hexagonal BaZrCo2Zn8 in P-6m2, no. 187, in the ferromagnetic phase / DFT (PBE) / lattice constant a 5.213 Å / lattice constant c 8.550 Å / density 7.175 g/cm³ / mean distance to the nearest neighbour 2.644 Å
θ-tantalum mononitride / CHGNet 0.3.0 (machine-learned potential) / volume 10.9 Å³/atom; vs experiment: volume = 10.78 Å³/atom (diffraction)
hexagonal CeZn5 in P6/mmm, no. 191, ε_biax = +2.4% in the (11-20) plane, all other strains zero / DFT (PBEsol) / largest spin moment on one atom 0.562 μB / energy relative to the unstrained cell 10.32 meV/atom / mean in-plane stress, positive in tension 4.325 GPa
orthorhombic InGaAsSb in Pmm2, no. 25, -1.5% (010) biaxial strain / DFT-LDA / volume 27.2 Å³/atom
monoclinic NiV2S4 in C2/m, no. 12 / DFT (PBE) / volume 14.8 Å³/atom
trigonal CuZnO2 in P3m1, no. 156 / r2SCAN meta-GGA (remark: without LO-TO splitting) / highest zone-center phonon frequency 489 cm-1
tetragonal Sc2GaN3 in I4/mmm, no. 139 / PET-OMAD-S (machine-learned potential) / bulk modulus 204 GPa
orthorhombic W2Rh3Co3 in Amm2, no. 38, uniaxial strain ε = +1% along [001] / DFT (PBEsol) / longest distance from Co to its first shell of neighbours 2.761 Å / mean transverse strain -0.268 %
monoclinic Cd5S4Se in Cm, no. 8 / WC / mean electron effective mass 0.10 m_e
orthorhombic Si2CN4 in Aea2, no. 41, ε_biax = +3.6% in the (001) plane, all other strains zero / PBE+D3(BJ) / hole mass (harmonic mean over directions) 1.721 m_e
CdZnTe2 in P-4m2, -2.4% biaxial strain in the (110) plane / r2SCAN meta-GGA / lowest optical phonon at the zone centre (negative if imaginary) 42.89 cm⁻¹
TiSn2S6 in P-3m1 / DFT (PBE) (remark: doubtful: it includes the strain energy of another functional's geometry) / formation energy -0.61 eV/atom